Formula  Space group  Case  Functional  Remark  Result  experiment
full-Heusler BiAuSr2  -  -  HSE06 hybrid DFT  -  calculated minimum direct energy gap 0.653 eV  -
iron cobalt aluminum carbide FeCo2AlC  P4/mmm  biaxial ε∥ = +1%, (100) plane  revTPSS  -  density of states within about 0.2 eV of the Fermi energy 0.538 states/eV per atom; spin polarisation in the vicinity of the Fermi level 2.91 %; maximum atom-resolved spin moment 0.616 Bohr magnetons  -
barium bismuth aluminum oxide BaBi2Al2O7  R32  biaxial ε∥ = +1.5%, (0001) plane  r2SCAN meta-GGA  -  calculated minimum direct energy gap 3.903 eV  -
MgCa2AsSb  Cmc21  external pressure of 4 GPa  revM11  -  calculated energy gap 5.8 eV  -
yttrium titanium nitride YTi2N3  I4/mmm  -  PET-MAD-S 1.6 (machine-learned potential)  -  softest optical mode frequency at q = 0 (negative if unstable) 80.10 cm-1  -
Ti2CSi  P63/mmc  +1% biaxial strain in the (0001) plane  r2SCAN meta-GGA  -  lattice strain Δd/d0 of the (0001) planes -0.590 %  -
AgCu2ScY2O6  C2  -  DFT-LDA  doubtful  harmonic mean of the directional hole effective masses 3.256 m_e  -
Mo2ZrCN2  I4mm  -  GGA-PBEsol  -  atomic volume 11 Å³ per atom  -
BaSi2 (barium disilicide)  P6/mmm  +0.5% [11-20] uniaxial strain  BEEF-vdW  -  atomic volume 25 Å³ per atom  unstrained BaSi2 (P6/mmm): volume 26.87 Å³/atom (diffraction)
KTaO3 (potassium tantalate)  Pm-3m  initial space group: Pm-3m  DFT-LDA  -  VRH Poisson's ratio 0.245; speed of sound (longitudinal, polycrystalline) 7.453 km s⁻¹; polycrystalline shear wave velocity 4.329 km s⁻¹; Debye temperature (elastic) 618.2 K  Poisson's ratio 0.27, Debye temperature 311 K (single crystal)
titanium niobium tin carbide TiNbSnC  P63mc  -  r²SCAN+SOC  -  atomic volume 15 Å³ per atom  -
Au2InSn2Sb  P-4m2  -  r²SCAN+SOC  -  density of states within about 0.4 eV of the Fermi energy 0.400 states/eV per atom  -